Calculated properties

Calculations on Al2In2As3Sb (R3m) (+3% uniaxial strain along [1-100], other dimensions held) with PET-OMat-S (machine-learned potential) (remark: without LO-TO splitting) yield a highest-frequency Γ mode without LO–TO splitting of 334 cm^-1.

Calculations on alpha-calcium fluoride with r2SCAN+D4 (remark: without LO-TO splitting) yield a highest-frequency Γ mode without LO–TO splitting of 331 cm^-1. As measured, it has a highest zone-centre phonon of 323 cm⁻¹ (fluorite, single crystal, 300 K, Raman spectroscopy).